DFT results

1. Th5Sb4As [R-3m]: r²SCAN+rVV10 resistivity times mean free path along worst axis 21.6 ×10⁻¹⁶ Ω m²
2. CuBaO2Br [Cmcm]: r²SCAN electron density of states mass 7.2 m_e, effective density of conduction states at 300 K 4.8e+20 per cm³, distance to the next conduction band 0.00 eV, hole mass 2.0 m_e, hole density of states mass 2.2 m_e, effective density of valence states at 300 K 8.4e+19 per cm³
3. Au2Cu2PtPd2 [C2/m]: r²SCAN (remark: metallic, and in good metals electrons carry most of the heat) bulk over shear modulus 3.94, longitudinal sound speed 3.99 km/s, transverse sound speed 1.74 km/s, mean sound speed 1.96 km/s, Debye temperature 238 K, minimum lattice thermal conductivity 0.69 W/(m K)
4. PaHo2Rb2Se6 [C2/m]: r²SCAN+rVV10 electron mass (at 2° from a) 1.7 m_e, electron mass (along b) 1.9 m_e, electron mass (at 2° from the normal to the ab plane) 2.9 m_e
5. CaTiVIr2 [I-4m2]: r²SCAN volume 18.7 Å³/atom
6. Ba2NpCmO6 [Fm-3m]: r²SCAN volume 17.1 Å³/atom
7. AlAu2Nb2 [Cmmm]: r²SCAN density 11.8 g/cm³
8. LaCoRhGa2 [P21/m]: r²SCAN elastic constant (C11) 164 GPa, elastic constant (C12) 68.2 GPa, elastic constant (C13) 86.9 GPa, elastic constant (C22) 152 GPa, elastic constant (C23) 59.4 GPa, elastic constant (C33) 130 GPa
9. ScPdP [Pnma]: r²SCAN elastic constant (C11) 206 GPa, elastic constant (C12) 106 GPa, elastic constant (C13) 86.4 GPa, elastic constant (C22) 240 GPa, elastic constant (C23) 112 GPa, elastic constant (C33) 269 GPa
10. Co2Gd3Ge3 [Cmcm]: r²SCAN electrons per atom (filled shells, Ge 4s) 1.4, band centre from the Fermi level (filled shells, Ge 4s) -8.71 eV, electrons per atom (filled shells, Ge 4p) 3.1, band centre from the Fermi level (filled shells, Ge 4p) -2.61 eV
11. RbBaTaS4 [Pnma]: r²SCAN+rVV10 elastic constant (C11) 62.1 GPa, elastic constant (C12) 18.6 GPa, elastic constant (C13) 19.8 GPa, elastic constant (C22) 49.6 GPa, elastic constant (C23) 14.4 GPa, elastic constant (C33) 53.8 GPa
12. C17H8Br2F4O2 [P-1]: r²SCAN+rVV10 shifted to the HSE06 gap refractive index at long wavelengths 1.85, electronic permittivity 3.42, refractive index at 589 nm 1.93, birefringence at long wavelengths 0.511, birefringence at 589 nm 0.606, onset of direct absorption at 1 per μm 2.87 eV
13. BiCsSe2 [R3m]: r²SCAN+rVV10 distance to the next valence band 0.46 eV
14. C11H10F2O2 [P-1]: r²SCAN+rVV10 shear modulus 4.5 GPa, Young's modulus 11.9 GPa, Poisson ratio 0.34, density 1.52 g/cm³, hydrostatic bulk modulus 10.6 GPa, universal anisotropy index 3.1
15. V3W5 [Im-3m]: r²SCAN (remark: metallic, and in good metals electrons carry most of the heat) electronic thermal conductivity by Wiedemann Franz at 300 K 150 W/(m K), bulk over shear modulus 2.77, longitudinal sound speed 5.23 km/s, transverse sound speed 2.58 km/s, mean sound speed 2.90 km/s, Debye temperature 352 K, minimum lattice thermal conductivity 0.96 W/(m K)
16. UCrCsS4 [P-1]: r²SCAN+rVV10 sizes of spin moments (with spin-orbit coupling, Cr) 2.54 μB, sizes of spin moments (with spin-orbit coupling, U) 1.87 μB, net spin moment (with spin-orbit coupling) 4.90 μB per formula unit
17. In2Ag3MgY3 [Amm2]: r²SCAN mean Bader charge (Y) 1.63 e, mean Bader charge (Mg) 1.35 e, mean Bader charge (Ag) -1.71 e, mean Bader charge (In) -0.56 e
18. Ho-124 (Cu4HoBa2O8): r²SCAN formation energy -1.91 eV/atom
19. ThCdF6 [Fm-3m]: r²SCAN electron density of states mass 0.74 m_e, effective density of conduction states at 300 K 1.6e+19 per cm³, distance to the next conduction band 0.73 eV, hole mass 1.2 m_e, hole density of states mass 11 m_e, effective density of valence states at 300 K 8.9e+20 per cm³
20. CeHS [P63/mmc]: r²SCAN energy above hull 0.0 meV/atom, cohesive energy 4.85 eV/atom, density 5.51 g/cm³
21. Sn2Co2Zr [Pmmn]: r²SCAN states at the Fermi level 0.33 per eV per atom
22. In2MgSc9 [P4/mmm]: r²SCAN bulk modulus 61 GPa
23. SrAs2 [Pnma]: r²SCAN+rVV10 mean Bader basin volume (Sr) 19.1 Å³, mean Bader basin volume (As) 28.8 Å³
24. BaCa2OsO8 [P-1]: r²SCAN energy above hull 29 meV/atom, cohesive energy 5.18 eV/atom, density 5.67 g/cm³, formation energy with spin-orbit coupling -2.088 eV/atom
25. Hg2PbO4 [C2/m]: r²SCAN shifted to the HSE06 gap refractive index at long wavelengths 2.49, electronic permittivity 6.22, refractive index at 589 nm 2.59, birefringence at long wavelengths 0.206, birefringence at 589 nm 0.309, onset of direct absorption at 1 per μm 1.46 eV
26. elpasolite Cs2LiYCl6 [Fm-3m]: HSE06 calculated band gap 6.33 eV [observed: band gap 7.5 eV (estimate from optical spectroscopy)]
27. NaZnGaF6 [P-31c]: r²SCAN+SOC valence spin splitting 0.00 meV, valence spin splitting coefficient α 0.00 eV Å, conduction spin splitting 0.00 meV, conduction spin splitting coefficient α 0.00 eV Å
28. V3Sr4O10 [Immm]: r²SCAN+U shear modulus 93.4 GPa, Young's modulus 234 GPa, Poisson ratio 0.25, density 5.32 g/cm³, hydrostatic bulk modulus 158 GPa, universal anisotropy index 0.07
29. Cu2AgTeS [P21/m]: r²SCAN (remark: metallic, and in good metals electrons carry most of the heat) bulk over shear modulus 5.21, longitudinal sound speed 2.98 km/s, transverse sound speed 1.17 km/s, mean sound speed 1.32 km/s, Debye temperature 147 K, minimum lattice thermal conductivity 0.41 W/(m K)
30. AlZn4Sc5 [P4/mmm]: r²SCAN reflectance (450 nm) 49 %, reflectance (550 nm) 52 %, reflectance (633 nm) 54 %, reflectance (650 nm) 54 %
31. BaAg2GeF8 [P2/m]: r²SCAN formation energy -2.55 eV/atom
32. Ag4Mg9Y11 [Cmmm]: r²SCAN electrons per atom (filled shells, Y 4d) 2.4, band centre from the Fermi level (filled shells, Y 4d) -1.24 eV, electrons per atom (filled shells, Ag 4d) 9.7, band centre from the Fermi level (filled shells, Ag 4d) -5.48 eV